First-principles data

At the DFT-PBEsol level, SrPd2Al [R-3m] shows an atomic volume of 22 A^3/atom. According to DFT-r2SCAN, La4Se7S [P1] has an atomic volume of 26 A^3/atom. According to AM05, a Bi dopant on a Si site in Cu2CaBaSi2 [P-3m1] (1 in every 8 substituted) (remark: doubtful: it includes the strain energy of another functional's geometry) has a ΔE_sub of -0.3 eV. According to DFT-PBEsol, a neutral La-on-Cu antisite defect in Cu2PdLa5 [Fmmm] (32-atom host supercell) has a density of states N(E) averaged over approximately E_F ± 0.4 eV of 1.167 states/eV per atom. According to DFT-r2SCAN, P substituting for Si in Ge11Si [Pm] (1 in 4) has a lattice parameter a of 6.952 Å, a lattice parameter b of 4.002 Å, a c-axis lattice parameter of 9.803 Å, an average distance from the impurity site to the 4 nearest atoms of 2.433 Å and a volumetric strain based on volume per atom of 0.825 %. According to DFT-PBEsol, the (0001) surface of Ti2Pt3Zn2 [R-3m] (6.6 Å film) has a surface energy of 1.0 J/m^2. According to MGGAC, AlCr [Pnma] (remark: doubtful: so small a gap may close between the k-points) has a theoretical band gap of 0.1 eV. As measured, BiS2 (C2/m) has an optical gap of 1.1 eV (at an unstated temperature, by UV-Vis-NIR spectroscopy). At the HSE06+D3 level, BiS2 [C2/m] shows a theoretical band gap of 1.8 eV. According to PET-MAD-S 1.6 (machine-learned potential), a neutral Au-on-Sn antisite in Zr6AuSn2 [P31m] (27-atom cell, from the pure elements) has a formation enthalpy of 0.8 eV. At the BEEF-vdW level, the (11-20) surface of LuBiO3 [R3c] (5.9 Å film) shows a VBM depth below vacuum of 5.4 eV. At the r2SCAN+D3(BJ) level, Hg3P2Cl2 [P-1] shows an atomic volume of 27 A^3/atom. According to DFT-PBEsol, Ba2GeTe4 [P21/m] has a B_0 of 26 GPa.